## cubic Ba2O6TeZn in Fm-3m, +2% biaxial strain parallel to (001), zero out-of-plane strain
PET-OMAD-S (machine-learned potential) results
minimum optical phonon frequency ω_min at the Γ point (imaginary modes negative): 32.05 1/cm

## monoclinic BiCoTe in P2/m, -1.2% strain applied along the [100] axis
PET-MAD-S 1.6 (machine-learned potential) results
volume per atom: 22 Å³ per atom

## SSeSn, nanosheet
DFT-r2SCAN results
calculated minimum vertical band gap: 1.743 eV

## hexagonal Bi3Ni4Sb in P-6m2, [1-100] axis strained by +3%, remaining dimensions unchanged
DFT-PBEsol results
average nearest-neighbor distance ⟨d_NN⟩: 2.619 Å
distance from antimony to the closest atom in its first coordination shell: 2.665 Å
longest Sb bond length in the first coordination shell: 2.694 Å

## HfTiSnSiO8 in I-4m2, at 12 GPa
DFT-PBEsol results
volumetric change: -4.941 %

## monoclinic Ge2Sb2Te5 in Cm, +3% biaxial strain parallel to (001), zero out-of-plane strain
rev-vdW-DF2 results
avg. in-plane stress (+ = tension): 2.313 GPa

## monoclinic GeIr3Nb3Si2Sn in Pm
rev-vdW-DF2 results
mean density of states in a window of roughly ±0.2 eV centred on E_F: 0.655 states/eV per atom

## rhombohedral FeO6RhSr3 in R-3c
DFT-r2SCAN results
maximum site-projected spin moment: 4.020 Bohr magnetons

## rutile WO2 in P42/mnm
SCAN results
volume per atom: 11 Å³ per atom
expt.: WO2 (P21/c): volume 11.09 Å³/atom (diffraction)

## MoWTe4, sheet
Stillinger-Weber (force field) results
remark: without LO-TO splitting
highest-frequency Γ mode without LO–TO splitting: 315 1/cm

## orthorhombic CRe2SiY in Cmcm, at 4 GPa
DFT-PBE results
lattice parameter a: 3.913 Å
cell length b: 10.85 Å
unit-cell edge length c: 7.241 Å
calculated density: 10.84 g cm⁻³
average nearest-neighbor distance ⟨d_NN⟩: 2.194 Å
distance from yttrium to the closest atom in its first coordination shell: 2.705 Å

## 6H-CSi in P63mc, P63mc symmetry prior to optimization
GFN1-xTB (tight binding) results
ΔE (vs. R3m phase): 1.07 meV per atom

## C2CoN2S2, nanosheet
DFT-PBE results
maximum site-projected spin moment: 0.749 Bohr magnetons

## elpasolite Cs2LiYCl6 in Fm-3m
TASK results
calculated minimum vertical band gap: 6.539 eV
expt.: band gap 7.5 eV (estimate from optical spectroscopy)

## monoclinic O8SiSn3 in P2/m, at 20 GPa
GLLB-SC results
hole eff. mass (directional harmonic avg.): 2.277 mₑ

## TiGeO4 in F-43m, at 4.5 GPa
rigid-ion Morse (force field) results
minimum optical phonon frequency ω_min at the Γ point (imaginary modes negative): -84.93 1/cm

## 1T-CrTe2, at the lattice parameters of RhTe2
DFT (LDA) results
calculated energy gap: 0.0 eV

## monoclinic H2Na2OTe in Pm
MACE-MPA-0 (machine-learned potential) results
volume per atom: 19 Å³ per atom

## trigonal Hg2MgSeTe2 in P3m1, [0001], [11-20] shear strain component = +1.5%
PET-OMAD-S+D3(BJ) (machine-learned potential) results
energy relative to the unstrained structure: 0.197 meV per atom
shear stress σ_s: 0.137 GPa

## hexagonal MnS in P63/mmc
LDA (VWN) results
remark: not the ground state
magnetic moment: 1.0 μ_B/atom

## rhombohedral Cl9In5 in R-3c, +2.4% biaxial strain parallel to (0001), zero out-of-plane strain
DFT-PBEsol results
calculated minimum vertical band gap: 2.678 eV

## orthorhombic Ge2IrPt in Pmc21, +1.6% equibiaxial strain in (001)
TPSS results
volume per atom: 16 Å³ per atom

## wurtzite HgSe
Stillinger-Weber (force field) results
compression modulus: 52 GPa
expt.: HgSe (zincblende, F-43m): bulk modulus 51.7 GPa

## Mo4S5Se3 in Pm, Pm order with 55% unlike pairs
r2SCAN+rVV10 results
remark: doubtful: it includes the strain energy of another functional's geometry
E_f: -0.9 eV/atom

## CoNi3V8 in Pm-3m
SevenNet-l3i5 (machine-learned potential) results
minimum optical phonon frequency ω_min at the Γ point (imaginary modes negative): -98.02 1/cm

## tetragonal Al2CuNi in P4/mmm, +1% equibiaxial strain in (100)
DFT-PBE results
calculated energy gap: 0.0 eV

## fluorite O2Ti in Fm-3m
DFT-PBEsol results
E_f: -2.9 eV/atom
expt.: O2Ti (rutile, P42/mnm): formation enthalpy -3.25 eV/atom (298 K)

## ScVCu2 in P4/mmm
SevenNet-l3i5 (machine-learned potential) results
remark: without LO-TO splitting
highest-frequency Γ mode without LO–TO splitting: 212 1/cm

## YMn6NiO12 in C2/m
DFT-r2SCAN results
magnetic moment: 1.2 μ_B/atom

## cubic InLi2Pt in F-43m
DFT-PBEsol results
mean density of states in a window of roughly ±0.2 eV centred on E_F: 0.364 states/eV per atom
mean Fermi velocity ⟨v_F⟩: 8.562 10⁵ m/s

## trigonal GaIn3SSe3 in P3m1
PBE+D3(BJ) results
compression modulus: 28 GPa

## orthorhombic GaN2Sc in Pmc21
DFT-PBE results
volume per atom: 13 Å³ per atom